First-principles data

AuCuSn2 [C2/m], -3% uniaxial strain along [001] by PET-OMAD-S (machine-learned potential) → strain energy per atom 7.087 meV atom⁻¹, applied uniaxial stress (σ > 0 for tension) -3.996 GPa
LiAsF6 [R-3] by r2SCAN (remark: doubtful: two programs disagree under PBEsol) → a 4.888 Å [lab value: a = 5.016, c = 13.028 Å (powder XRD)]
Zn3SSeTe [P3m1], +1.5% biaxial strain in the (0001) plane, other dimensions held by HSE06@PBE → calculated band-gap energy 1.08 eV
Sn2ZrS5Se [P3m1] by rev-vdW-DF2 → electron band mass 0.57 mₑ
Sr2TiSnO6 [Pmm2], on the lattice of Ba2TiSnO6 by r2SCAN → calculated band-gap energy 2.61 eV
TaCrC2 [#166] by MACE-MPA-0 (machine-learned potential) → ΔHf -0.25 eV/atom
TaWMoAs3 [#156], using the TaWMoP3 cell parameters by PBEsol → mean nearest-neighbor separation 2.459 Å, average distance from the As site to its 6 nearest neighbors 2.468 Å
Zn4GeSiO8 [#156] by rigid-ion Morse (force field) → Voigt–Reuss–Hill shear modulus 36.73 GPa, Hill-averaged Young's modulus 99.64 GPa, stiffness matrix element C11 140.0 GPa, stiffness matrix element C12 99.03 GPa, stiffness matrix element C13 66.01 GPa, stiffness matrix element C33 339.0 GPa